DFT results

| crystal | symmetry | case | observed | method | result |
|---|---|---|---|---|---|
| Zr3GaC2 | P63/mmc | - | - | r²SCAN | bulk modulus B0 155 GPa |
| LaLuI6 | R3 | - | - | HSE06 | calculated electronic band gap 4.3 eV |
| Ba5Sb2O2 | P4/mmm | - | - | r²SCAN+rVV10 | volumetric mass density 5.36 g/cm3; formation energy ΔEcp relative to the most competing phases 42 meV/atom; E_coh 4.49 eV atom⁻¹ |
| KNa3Sr2Te2I4 | C2/m | - | - | HSE06 | calculated electronic band gap 3.6 eV |
| MgMnO2 | R-3m | - | - | r²SCAN+U | G-modulus 94 GPa; Young's modulus of elasticity 236 GPa |
| Sn5Sb5O17F3 | P1 | - | - | HSE06+D3 | ΔHf -1.6 eV atom⁻¹ |
| Mn8Co13As8 | I-4m2 | - | - | r²SCAN | bulk modulus B0 179 GPa |
| K7LaIrTa7O24 | R3m | - | - | r²SCANh | calculated electronic band gap 1.8 eV |
| ScZr3N3 | Pm-3m | H in an interstitial position (H(i)) | - | r²SCAN | single-atom hydrogen binding energy in the host 0.70 eV; ΔV on adding one H atom 0.7 Å³ |
| Sr2ZnO2Cl2 | I4/mmm | - | band gap 3.66 eV (powder, 295 K, diffuse reflectance) | HSE06 | calculated smallest valence-to-conduction band separation at the same k-point 5.07 eV; calculated Eg (with SOC) 3.36 eV |
| Bi4Ti3O12 | P-1 | - | - | PBEsol | ΔHf -2.1 eV atom⁻¹ |
| Nb4O5 | Cmmm | - | - | r²SCAN | volumetric mass density 6.76 g/cm3; formation energy ΔEcp relative to the most competing phases 32 meV/atom; E_coh 6.83 eV atom⁻¹; Fermi-level density of states 0.24 per eV per atom |